Calculations on ordered Sn₀.₆₂₅Ge₀.₃₇₅O in No. 8 with LDA yield a hole mass (harmonic mean over directions) of 1.319 m_e.
Calculations on Sr₂ZnN₂ in No. 139 ((100) biaxial strain, ε = +2%) with GGA-PBEsol yield a lattice constant c of 12.97 Å, a density of 4.658 g/cm³, a mean distance to the nearest neighbour of 2.135 Å, a shortest distance from Zn to its first shell of neighbours of 1.839 Å, a longest distance from Zn to its first shell of neighbours of 1.839 Å and a strain normal to the (100) plane of -1.082 %. In experiments on unstrained Sr2ZnN2 (I4/mmm), a = 3.857, c = 12.935 Å (diffraction).
With LDA, we obtain for HfTi7Si8 in Cm (-0.8% uniaxial strain along [010]) a volume of 14 Å³/atom.
Calculations on Cu3Au-type Pt₃Mn (treated as non-magnetic) with r²SCAN+rVV10 yield a volume of 14 Å³/atom. As measured, Pt3Mn (Pm-3m) has a volume of 14.80 Å³/atom (diffraction).